Calculated properties

Formula  Space group  System  Functional  Remark  Result  experiment
hexagonal MoW₃Te₈  P-6m2, hexagonal  -  DFT-LDA  doubtful  hole effective mass mh* harmonically averaged over directions 1.407 m_e  -
Al3P2As  Imm2  -1% uniaxial strain along [001]  PET-OMAD-S (machine-learned potential)  -  energy difference ΔE with respect to the unstrained lattice 0.474 meV/atom; applied uniaxial stress (σ > 0 for tension) -0.703 GPa  -
tetragonal NbTiSr₂O₆  I4/m, tetragonal  +3% biaxial (001) strain at constant perpendicular cell length  AM05  -  DOS within ~0.2 eV of EF 0.222 states/eV per atom; energy difference ΔE with respect to the unstrained lattice 27.10 meV/atom; average in-plane normal stress (+ tensile, − compressive) 10.90 GPa  -
trigonal Cu₂MgO₃  P3m1, trigonal  pressurized to 16 GPa  GGA-PBEsol  -  DOS within ~0.2 eV of EF 0.763 states/eV per atom  -
rhombohedral VNb₃TaN₅  R3m, rhombohedral  pressurized to 8 GPa  r²SCAN  -  volumetric strain -2.378 %  -
cubic Ni₂ZnO₄  Fd-3m, cubic  +2% biaxial (111) strain at constant perpendicular cell length  GGA-PBEsol  -  net magnetic moment μ 0.29 μB per atom  -
Na2Ta2O3S3  R3  -  GGA-PBE  -  computed direct gap Eg,dir 1.349 eV  -
rhombohedral Al₅ScN₆  R32, rhombohedral  -  revPBE  -  V/N 10.7 Å³ per atom  -
cubic barium dihydride (BaH₂)  Fm-3m, cubic  -  PET-OMAD-S (machine-learned potential)  -  V/N 20.2 Å³ per atom  BaH2 (Pnma): volume 18.54 Å³/atom (diffraction)
cubic GaCr₄Se₈  F-43m, cubic  -  r²SCAN  doubtful  DOS within ~0.4 eV of EF 0.320 states/eV per atom; spin polarisation of the electronic states near the Fermi level 56.22 %  -
cubic Zn₄Te₃Se  P-43m, cubic  -  r²SCAN  -  hole effective mass mh* harmonically averaged over directions 0.234 m_e  -
trigonal Zn₂BaCTe  P3m1, trigonal  -  GGA-PBE  -  G_VRH 17.71 GPa; E_Hill 47.51 GPa; c11 63.48 GPa; c12 45.92 GPa; c13 31.44 GPa; c33 109.5 GPa  -
tetragonal Ba₂SbVO₆  P4/mmm, tetragonal  ferromagnetic  GGA-PBE  -  spin polarisation of the electronic states near the Fermi level 78.99 %; largest single-site spin moment (m_max) 1.329 μ_B  -
orthorhombic hafnium zirconate (HfZrO₄)  Pmmn, orthorhombic  uniaxial strain ε = +0.8% along [100]  GGA-PBEsol  -  V/N 11.0 Å³ per atom  -
ilmenite CdSnO3  R-3  -  PBE+rVV10L  doubtful: it includes the strain energy of another functional's geometry  total energy with respect to the C2/m structure -99.72 meV/atom  -
tetragonal HfCu₄S₄  I-42m, tetragonal  -  GGA-PBEsol  doubtful: it includes the strain energy of another functional's geometry  E_form -0.61 eV per atom  -